Calculated properties

| formula | space group | case | measured | method | remark | result |
|---|---|---|---|---|---|---|
| cubic MnZnGa<sub>4</sub>O<sub>8</sub> | F-43m | -2% (111) biaxial strain | - | DFT-PBEsol | - | largest spin moment on one atom 4.339 μB; energy relative to the unstrained cell 9.578 meV/atom; mean in-plane stress, positive in tension -7.145 GPa |
| Hg8S3Se4Te | P4/mmm | - | - | DFT-PBEsol | - | reflectance at 589 nm 43.56 %; refractive index at 589 nm 3.955; extinction coefficient at 589 nm 1.864; refractive index at 193 nm 1.087; extinction coefficient at 193 nm 1.479 |
| trigonal La<sub>6</sub>Co<sub>2</sub>Ni | P-31m | - | - | DFT-PBEsol | - | elastic constant C33 36.02 GPa; elastic constant C44 8.20 GPa; Poisson's ratio (Hill average) 0.300; longitudinal speed of sound in a polycrystal 2.435 km/s; transverse speed of sound in a polycrystal 1.301 km/s; elastic Debye temperature 140.5 K |
| LuSiNO2 | Imma | - | - | WC | doubtful: it includes the strain energy of another functional's geometry | energy of formation -2.35 eV/atom |
| tetragonal O | P4<sub>2</sub>/mnm | at 4.5 GPa | - | PBEsol+D3 | - | net moment 1.00 μB/atom |
| orthorhombic Cs<sub>2</sub>AuBi | Cmcm | -1.5% (100) biaxial strain | - | MACE-MPA-0 (machine-learned potential) | - | energy relative to the unstrained cell 1.729 meV/atom; mean in-plane stress, positive in tension -0.400 GPa |
| tetragonal Co<sub>2</sub>NiPd | P4/nmm | same cell size and shape as Co<sub>2</sub>PtPd | - | HISS | - | calculated band gap 0.00 eV |
| trigonal HfMo<sub>3</sub>Se<sub>2</sub>Te<sub>6</sub> | P3m1 | - | - | vdW-DF-cx | doubtful: it includes the strain energy of another functional's geometry | energy of formation -0.42 eV/atom |
| hexagonal HfMo<sub>2</sub>CrN<sub>4</sub> | P-6m2 | ordered, space group P-6m2, 14% unlike pairs | - | hybrid DFT (HSE06) | - | calculated band gap 0.00 eV |
| cubic Ag<sub>2</sub>HfWO<sub>6</sub> | Fm-3m | - | - | DFT (r2SCAN) | - | calculated band gap 2.12 eV |
| cubic Rb<sub>2</sub>TaBr<sub>6</sub> | Fm-3m | - | - | BEEF-vdW | - | density of states within about 0.2 eV of the Fermi level 1.220 states/eV per atom; shear modulus (Hill average) 5.67 GPa; Young's modulus (Hill average) 14.60 GPa; elastic constant C11 16.27 GPa; elastic constant C12 9.04 GPa; elastic constant C44 7.66 GPa |
| cubic FePt | Pm-3m | - | FePt (P4/mmm): volume = 13.80 Å³/atom (diffraction) | SCAN+rVV10 | not the ground state | volume 13.7 Å³/atom |